{"compound": "marcasite-type iron diselenide", "lab value": "formation enthalpy = -109 kJ/mol, or -0.376 eV per atom (give or take 0.052, at 298 K)", "method": "PET-OMat-S+D3(BJ) (machine-learned potential)", "formation enthalpy [eV/atom]": -0.46}
{"compound": "AsB3N4", "space_group": "P-43m", "method": "PET-OMat-S (machine-learned potential)", "formation enthalpy [eV/atom]": 0.04}
{"compound": "CaCuSb", "space_group": "#194", "method": "LDA", "formation enthalpy [eV/atom]": -0.69}
{"compound": "TaSiC2", "space_group": "#160", "method": "LAK", "remark": "doubtful: it includes the strain energy of another functional's geometry", "formation enthalpy [eV/atom]": 0.03}
{"compound": "TiMoC", "space_group": "#156", "method": "PET-OMat-S (machine-learned potential)", "formation enthalpy [eV/atom]": -0.51}
{"compound": "WGeSi", "space_group": "#107", "method": "r2SCAN", "formation enthalpy [eV/atom]": -0.06}
{"compound": "cristobalite-type BPO4", "space_group": "I-4", "method": "LDA", "formation enthalpy [eV/atom]": -2.61}
{"compound": "CsCl-type TiOs", "method": "revTPSS", "formation enthalpy [eV/atom]": -0.72}
{"compound": "HfTaN2", "space_group": "#187", "method": "PET-OMAD-S (machine-learned potential)", "formation enthalpy [eV/atom]": -1.60}
{"compound": "ZnSe (zinc selenide)", "space_group": "#194", "lab value": "ZnSe (F-43m): formation enthalpy = -159.1 kJ/mol, or -0.8245 eV/atom (298 K)", "method": "PET-OMAD-S (machine-learned potential)", "formation enthalpy [eV/atom]": -0.40}
{"compound": "Hf2TiCN2", "space_group": "#156", "method": "r2SCAN", "formation enthalpy [eV/atom]": -1.66}
{"compound": "Nb3WAl2C2", "space_group": "#156", "method": "r2SCAN", "formation enthalpy [eV/atom]": -0.48}
{"compound": "rock-salt BaS", "space_group": "Fm-3m", "lab value": "formation enthalpy = -460.2 kJ/mol (298.15 K)", "method": "PBE+D3(BJ)", "formation enthalpy [eV/atom]": -2.23}
{"compound": "AlB2-type vanadium diboride", "space_group": "#191", "lab value": "formation enthalpy = -203.9 kJ/mol (hexagonal)", "method": "MACE-MPA-0 (machine-learned potential)", "formation enthalpy [eV/atom]": -0.74}
{"compound": "TiPdGe", "space_group": "#216", "method": "PBEsol", "formation enthalpy [eV/atom]": -0.67}
{"compound": "B2AsBi", "space_group": "#115", "method": "r2SCAN", "formation enthalpy [eV/atom]": 0.45}
{"compound": "TiVC", "space_group": "#160", "method": "PBEsol", "formation enthalpy [eV/atom]": -0.58}
{"compound": "Li3Cu", "space_group": "Pm-3m", "method": "PBEsol", "formation enthalpy [eV/atom]": 0.07}
{"compound": "cubic lithium bismuthide", "lab value": "formation enthalpy = -230 kJ/mol, or -0.6 eV/atom (298 K, thermochemical tables)", "method": "MACE-MPA-0 (machine-learned potential)", "formation enthalpy [eV/atom]": -0.54}
{"compound": "Zr2RuB", "space_group": "#194", "method": "AM05", "formation enthalpy [eV/atom]": -0.21}
{"compound": "RhPtNiAl3", "space_group": "P4mm", "method": "LDA", "remark": "doubtful: it includes the strain energy of another functional's geometry", "formation enthalpy [eV/atom]": -0.89}
{"compound": "MgNi2Sn", "space_group": "Fm-3m", "method": "MACE-MPA-0 (machine-learned potential)", "formation enthalpy [eV/atom]": -0.28}
{"compound": "Ti2RuAl", "space_group": "Fm-3m", "method": "PBEsol", "formation enthalpy [eV/atom]": -0.44}
{"compound": "In2AlSb2As", "space_group": "#119", "method": "LDA", "formation enthalpy [eV/atom]": -0.14}
{"compound": "LiI (lithium iodide)", "space_group": "#194", "lab value": "LiI (NaCl type, Fm-3m): formation enthalpy = -271.1 kJ/mol, or -1.405 eV/atom (298 K)", "method": "SCAN", "formation enthalpy [eV/atom]": -1.48}
{"compound": "RuCu", "space_group": "#187", "method": "PBEsol", "formation enthalpy [eV/atom]": 0.34}
{"compound": "TiAgGa2", "space_group": "#123", "method": "PET-OMAD-S (machine-learned potential)", "formation enthalpy [eV/atom]": -0.33}
{"compound": "Ta2VTiC2", "space_group": "#156", "method": "r2SCAN", "formation enthalpy [eV/atom]": -0.65}
{"compound": "NiCu2Al", "space_group": "#216", "method": "LDA", "formation enthalpy [eV/atom]": -0.28}
{"compound": "InGaO2", "space_group": "#166", "method": "LDA", "remark": "doubtful: it includes the strain energy of another functional's geometry", "formation enthalpy [eV/atom]": -1.73}
{"compound": "Sc3BPb", "space_group": "Pm-3m", "method": "PBEsol", "formation enthalpy [eV/atom]": -0.55}
{"compound": "WMoSi4", "space_group": "#123", "method": "PBE", "formation enthalpy [eV/atom]": -0.41}